Computed values

Crystal, Space group, Case, Method, Remark, Result, measured
gamma-InSe, R3m, "Ta dopant on a Se site (site 2 of 2), on 1 of 14 sublattice sites", HSE06+D3(BJ), -, calculated widest gap near the Fermi level 0.670 eV; calculated gap between filled and empty levels 0.314 eV; net spin moment of the cell 1 μB; largest spin moment on one atom 0.633 μB, "undoped InSe (rhombohedral, R3m): band gap 1.32 eV (indirect)"
ZnAl2Te4, P-42m, "Ga dopant on a Zn site, on 1 of 4 sublattice sites", DFT-HSE06, doubtful, net spin moment of the cell 0.500 μB; largest spin moment on one atom 0.126 μB, -
Mg3Zn3Ga2, Cmcm, -, DFT-r2SCAN, -, volume 17.8 Å³/atom, -
Pb6SnSe4Te3, Cm, -, DFT-HSE06, -, calculated widest gap near the Fermi level 0.744 eV; calculated gap between filled and empty levels 0.744 eV, -
Pd3In, Pm-3m, -, DFT-r2SCAN, -, lattice constant a 4.006 Å, -
Zr2Pd2AlSb, I-42d, "(110) surface, 6.6 Å film", DFT-PBEsol, -, work function 3.94 eV, -
SnZrCl6, R-3, "neutral Sn antisite on the Zr site, relative to the pure elements, supercell of 32 atoms", PET-OMat-S (machine-learned potential), -, formation energy 4.57 eV, -
MgPt3O6, Cmmm, "Sc dopant on a Mg site, on 1 of 4 sublattice sites", AM05, doubtful, net spin moment of the cell 0.002 μB; largest spin moment on one atom 0.000 μB, -
CdZn2STe2, I-4m2, -, rMS-RPBEl, -, mean electron effective mass 0.10 m_e, -
(11-20) InGaO2 surface, R-3m, 4.5 Å thick, DFT-PBEsol, -, ionization energy 4.34 eV, -
(100) MoCo2Pt surface, I-4m2, 5.5 Å thick, BLYP, doubtful: it includes the strain energy of another functional's geometry, surface energy 2.25 J/m2, -
(010) Ag5In2Sn2 surface, P-1, 20.3 Å thick, DFT-r2SCAN, -, surface energy 0.59 J/m2, -
(001) IrAl3 surface, Cmcm, 16.9 Å thick, DFT-r2SCAN, -, mean distance to the nearest neighbour 2.553 Å; distance between the film's outermost nuclei 16.27 Å; shortest distance between two atoms 2.525 Å, -
CsKSiH6, F-43m, "In dopant on a Si site, on 1 of 8 sublattice sites", DFT-r2SCAN, -, calculated widest gap near the Fermi level 2.103 eV; calculated gap between filled and empty levels 0.000 eV, -
Cd8TeSe4S3, Cm, -, SevenNet-l3i5 (machine-learned potential), -, volume 29.2 Å³/atom, -
Ge9Si, Cm, "In substituting for Ge (site 4 of 9), 1 in 45", DFT-HSE06, -, calculated widest gap near the Fermi level 0.708 eV; calculated gap between filled and empty levels 0.000 eV, -
SnS2, Pa-3, -, DFT-HSE06, -, calculated band gap 0.00 eV, "SnS2 (P-3m1): band gap 2.28 eV (single crystal, XPS and inverse photoemission)"
InGa3Se3S, -, "neutral Se vacancy (next to 1 Ga and 2 In) in a sheet, relative to the pure elements, supercell of 32 atoms", DFT-PBEsol, -, formation energy 1.67 eV, -
Ta7In, Cmmm, -, PET-MAD-S 1.6 (machine-learned potential), -, formation energy 0.00 eV/atom, -
Hf2TeS3Cl4, Cm, -, r2SCAN+D3(BJ), -, density 4.947 g/cm³; mean distance to the nearest neighbour 2.401 Å; lattice constant a 6.348 Å; lattice constant b 11.97 Å; lattice constant c 6.906 Å; β of the conventional cell 112.4 °, -
(100) Zr5TiC6 surface, C2/m, 20.8 Å thick, DFT-PBEsol, -, work function 4.07 eV, -
(11-20) RbLiGeF6 surface, P312, 5.2 Å thick, DFT (LDA), -, electron affinity 3.34 eV, -
KFeTi2O6, C2/c, "F substituting for O (site 3 of 3), 1 in 24", DFT-HSE06, not the ground state; doubtful, calculated widest gap near the Fermi level 1.870 eV, -
BaCaPb, Pnma, "In dopant on a Pb site, on 1 of 8 sublattice sites", vdW-DF-cx, doubtful: it includes the strain energy of another functional's geometry, substitution energy 1.03 eV, -